{"formula": "monoclinic HfIn₆MgO₁₂", "sg": "C2", "xc": "MACE-MPA-0+D3(BJ) (machine-learned potential)", "bulk elastic modulus [GPa]": 96}
{"formula": "tetragonal GaCu₂BSe₄", "sg": "I-4", "case": "neutral native Se interstitial, 32 atoms/cell", "xc": "DFT-PBEsol", "greatest distance moved by any host atom [Å]": 0.911}
{"formula": "trigonal ZnCd₄MgS₆", "sg": "P3m1", "case": "neutral Cu at an interstitial site, 36-atom cell, chemical potentials of the pure elements", "xc": "revPBE", "remark": "doubtful: it includes the strain energy of another functional's geometry", "formation enthalpy [eV]": 2.52}
{"formula": "orthorhombic ordered WS₀.₅Se₁.₅", "sg": "Pmc2₁", "case": "two-dimensional crystal, 1 layer thick", "xc": "PBE+D3(BJ)", "cleavage energy [J/m^2]": 0.57}
{"formula": "Cd2ZnS2Se", "sg": "Imm2", "case": "(100) surface, 6.1 Å film", "xc": "HSE06@PBE", "electron affinity [eV]": 3.71}
{"formula": "rhombohedral ordered MgS₀.₅Se₀.₅", "sg": "R-3m", "case": "(11-20) face, 9.4 Å slab", "xc": "HSE03", "computed bandgap energy [eV]": 1.76}
{"formula": "monoclinic Ni₂PdCo", "sg": "C2/m", "case": "(010) face, 6.5 Å slab", "xc": "DFT-PBE", "net spin moment [μ_B/atom]": 0.94}
{"formula": "rhombohedral cadmium dichloride", "sg": "R-3m", "case": "two-dimensional crystal, 1 layer thick", "xc": "PBEsol+D3(BJ)", "computed bandgap energy [eV]": 3.83, "experiment": "bulk CdCl2 (R-3m): band gap 6.4 eV (single crystal, near-normal-incidence reflectance)"}